Q: What does DFT-LDA give for InO$_3$Sc (space group R32, no. 155)?
A: The computed smallest direct gap is 3.097 eV.

Q: What does PBE0@PBE give for K4PtPdF12 (space group R-3m)?
A: The computed smallest direct gap is 4.535 eV.

Q: What does HSE06@PBE give for CaMgH4 (space group P21/m) (-1.5% biaxial strain in the (010) plane)?
A: The computed smallest direct gap is 4.208 eV.

Q: What does PBE0@PBE give for AgCsO (space group Cmcm, no. 63) (on the lattice of CsAuO)?
A: The computed smallest direct gap is 3.599 eV.

Task: estimate the DFT (PBE) result for NbO$_8$TaY$_2$ (space group C222, no. 21) (at 1.5 GPa).
Answer: computed smallest direct gap 2.168 eV

Task: estimate the HSE06@PBE result for Mg$_2$O$_3$Zn (space group P$\bar{3}$m1, no. 164) (-1% biaxial strain in the (11-20) plane).
Answer: computed smallest direct gap 5.194 eV

Task: estimate the GLLB-SC result for I$_2$OSr$_2$ (space group Ibam, no. 72) (+1% biaxial strain in the (100) plane, other dimensions held).
Answer: computed smallest direct gap 6.101 eV

Task: estimate the PBE0@PBE result for ClLiO$_4$ (space group Cmcm, no. 63).
Answer: computed smallest direct gap 9.053 eV

Q: What does GW (G0W0@PBE) give for Cu$_2$InO$_4$Sc (space group P$\bar{3}$m1, no. 164)?
A: The computed smallest direct gap is 2.215 eV.

As measured, MgGeN2 (Pna21) has a band gap of 4.28 eV (film, optical transmittance).
Task: estimate the PBE+D3(BJ) result for magnesium germanium nitride (MgGeN$_2$) (space group P3m1, no. 156) (at 12 GPa).
Answer: computed smallest direct gap 0.620 eV

Task: estimate the r2SCAN0 result for ordered Sn$_{0.5}$Si$_{0.5}$C (space group P$\bar{4}$m2, no. 115).
Answer: computed smallest direct gap 3.654 eV

Task: estimate the DFT-LDA result for Bi$_2$HgO$_6$Ti (space group P4mm, no. 99).
Answer: computed smallest direct gap 2.036 eV

Task: estimate the DFT (PBE) result for Bi$_2$GaO$_6$Sc (space group R3, no. 146) (+0.8% uniaxial strain along [11-20]).
Answer: computed smallest direct gap 3.154 eV

Task: estimate the B3LYP result for Mg4SeTe3 (space group Cm) (+1.5% biaxial strain in the (001) plane).
Answer: computed smallest direct gap 3.172 eV

Q: What does r2SCANh give for C$_2$SiTi (space group P3m1, no. 156) (at 12 GPa)?
A: The computed smallest direct gap is 2.233 eV.

Q: What does HSE06 hybrid DFT give for AlAs$_3$In$_2$ (space group I$\bar{4}$m2, no. 119) (on the lattice of In2AlP3)?
A: The computed smallest direct gap is 1.651 eV.

Q: What does DFT (PBEsol) give for LiNaP$_2$Se$_4$ (space group Cm, no. 8)?
A: The computed smallest direct gap is 0.276 eV.

Experiment gives PbTe (Fm-3m) a smallest direct gap of 0.32 eV (rocksalt, 300 K).
Task: estimate the HSE06@PBE result for rock-salt lead telluride (space group Fm$\bar{3}$m, no. 225).
Answer: computed smallest direct gap 1.141 eV

Q: What does HSE06@PBE give for AlBN2 (space group P3m1) (-3% biaxial strain in the (0001) plane)?
A: The computed smallest direct gap is 5.497 eV.

As measured, unstrained AlSb (zincblende, F-43m) has a smallest direct gap of 2.2 eV (300 K).
Task: estimate the DFT (PBEsol) result for wurtzite aluminum antimonide (+1.2% biaxial strain in the (11-20) plane).
Answer: computed smallest direct gap 0.929 eV

Task: estimate the HSE06@PBE result for zinc-blende boron antimonide.
Answer: computed smallest direct gap 3.695 eV

Q: What does HSE06@PBE give for S$_4$SnZr (space group P$\bar{3}$m1, no. 164)?
A: The computed smallest direct gap is 2.497 eV.

Q: What does DFT-LDA give for ordered W$_{0.5}$Mo$_{0.5}$O$_3$ (space group P4mm, no. 99) (-1.5% biaxial strain in the (001) plane) (remark: doubtful: the gap is so narrow that the bands may be crossed or inverted)?
A: The computed smallest direct gap is 0.090 eV.

As measured, W0.5Mo0.5S2 (alloy, P63/mmc) has a smallest direct gap of 1.85 eV (photoluminescence).
Task: estimate the PBE+D3(BJ) result for ordered W$_{0.5}$Mo$_{0.5}$S$_2$ (space group P$\bar{3}$m1, no. 164).
Answer: computed smallest direct gap 1.511 eV

In experiments on unstrained WSe2 (P63/mmc), the smallest direct gap is 1.69 eV (0 K, reflectance of the A exciton).
Task: estimate the GW (G0W0@PBE) result for 2H-WSe2 (space group P63/mmc) (-1.5% biaxial strain in the (0001) plane).
Answer: computed smallest direct gap 2.155 eV

Q: What does r2SCAN+rVV10 give for HfZr3S2Se6 (space group Pm)?
A: The computed smallest direct gap is 0.521 eV.

Q: What does HSEsol give for a two-dimensional crystal of ordered GaSe$_{0.75}$S$_{0.25}$ (+1% biaxial strain in its plane)?
A: The computed smallest direct gap is 2.927 eV.

Q: What does GW (G0W0@PBEsol) give for Cd$_3$HgS$_2$Se$_2$ (space group P3m1, no. 156)?
A: The computed smallest direct gap is 0.755 eV.

Experiment gives SSeW (alloy, P63/mmc) an optical gap of 1.77 eV (1 layer, micro-photoluminescence peak).
Q: What does rev-vdW-DF2 give for 2H-SSeW?
A: The computed smallest direct gap is 1.672 eV.

Task: estimate the DFT (PBE) result for LiNbO$_6$Sb$_2$ (space group P4mm, no. 99).
Answer: computed smallest direct gap 1.105 eV

Task: estimate the DFT (PBEsol) result for strontium magnesium fluoride (SrMgF$_4$) (space group P4/mmm, no. 123).
Answer: computed smallest direct gap 5.775 eV

Task: estimate the DFT (PBEsol) result for Mg$_2$O$_7$Zn$_5$ (space group R3m, no. 160) (at 8 GPa).
Answer: computed smallest direct gap 1.039 eV